With HSE06 hybrid DFT, we obtain for β-BeO (+1% uniaxial strain along [110]) an a of 4.616 Å, a cell parameter along the c axis of 2.673 Å, a crystallographic density D<sub>x</sub> of 2.917 g/cm3, a nearest-neighbor distance averaged over all atoms of 1.614 Å, a d<sub>min</sub>(Be–first shell) of 1.611 Å and a first-shell Be bond distance (max.) of 1.670 Å. Measurements on unstrained BeO (P42/mnm) find a = 4.75, c = 2.47 Å (diffraction). Measurements on unstrained BeO (beta, tetragonal, P42/mnm) find a density of 2.69 g/cm³.
With r2SCAN-L, we obtain for Zn3LaAl8 (P3m1) a theoretical VBM–CBM gap of 0.00 eV.
Calculations on Ta2TiRh9 (P-3m1) with PET-OMat-S (machine-learned potential) (remark: without LO-TO splitting) yield a highest-frequency Γ mode without LO–TO splitting of 245 1/cm.
With r2SCAN+rVV10, we obtain for GaHf<sub>4</sub>C<sub>2</sub>Se (P-6m2, hexagonal) a formation energy per atom of -1.13 eV atom⁻¹.